DFT results

When MnFeCo5 (#10) is calculated with PBEsol (remark: doubtful), the volume is 10.3 Å³/atom.
When SrNiRuGe2 (#22) is calculated with PBEsol (remark: doubtful: it relaxed to a cell whose proportions differ from the given one's by over 8%), the volume is 18.0 Å³/atom.
We ran r2SCAN+D3(BJ) on Sb2OSTe (#12) and found that its volume is 24.7 Å³/atom.
We ran MACE-MPA-0 (machine-learned potential) on BiLaO3 (R3c) and found that its volume is 17.8 Å³/atom.
We ran r2SCAN on tetragonal SrHfO3 (I4/mcm) and found that its volume is 13.6 Å³/atom.
We ran LDA on CdSe (#59) and found that its volume is 30.2 Å³/atom. As measured, CdSe (P63mc) has a volume of 28.05 Å³/atom (diffraction).
We ran PBEsol on SrNi3 (#166) and found that its volume is 15.0 Å³/atom.
We ran r2SCAN+rVV10+SOC on WSTe (#160) and found that its volume is 21.7 Å³/atom.
We ran r2SCAN on Y2ZrCo2 (#71) and found that its volume is 20.4 Å³/atom.
We ran SevenNet-0 (machine-learned potential) on MnCo3Ni3 (#176) and found that its volume is 11.0 Å³/atom.
When CdI2-type CaI2 (P-3m1) is calculated with r2SCAN+D3(BJ)-ATM, the volume is 40.8 Å³/atom.
We ran optB88-vdW on TiTa2NbO8 (#25) (remark: doubtful: it relaxed to a cell whose proportions differ from the given one's by over 8%) and found that its volume is 16.9 Å³/atom.
When Ag4Zn (#12) is calculated with AM05, the volume is 16.3 Å³/atom.
We ran r2SCAN on BaZnOS (#29) and found that its volume is 21.1 Å³/atom. Experimentally, BaZnOS (Cmcm) has a volume of 19.47 Å³/atom (240 K, diffraction).
We ran PBEsol on PtPd3 (P-6m2) and found that its volume is 14.7 Å³/atom.
We ran PET-OMat-S (machine-learned potential) on CaSc4Zn5 (P4/mmm) and found that its volume is 19.9 Å³/atom.
We ran PBEsol on ScAlO3 perovskite and found that its volume is 9.3 Å³/atom. As measured, it has a volume of 9.30 Å³/atom (293 K, diffraction).
We ran PBEsol on Ni2InBi3 (#132) and found that its volume is 22.5 Å³/atom.
When Mn2Ga3 (#83) is calculated with r2SCAN, the volume is 14.3 Å³/atom.
We ran r2SCAN on ordered Hf2.5Ti0.5Rh4In (#10) and found that its volume is 16.9 Å³/atom.
We ran rVV10 on Bi5SbSe2Te7 (#8) and found that its volume is 34.5 Å³/atom.
When CoNb2Se6 (#12) is calculated with r2SCAN+rVV10, the volume is 21.6 Å³/atom.
When ordered HfS1.5Se0.5 (#164) is calculated with PET-OMat-S+D3(BJ) (machine-learned potential), the volume is 22.3 Å³/atom.
We ran r2SCAN on Fe5Sn (#164) and found that its volume is 13.2 Å³/atom.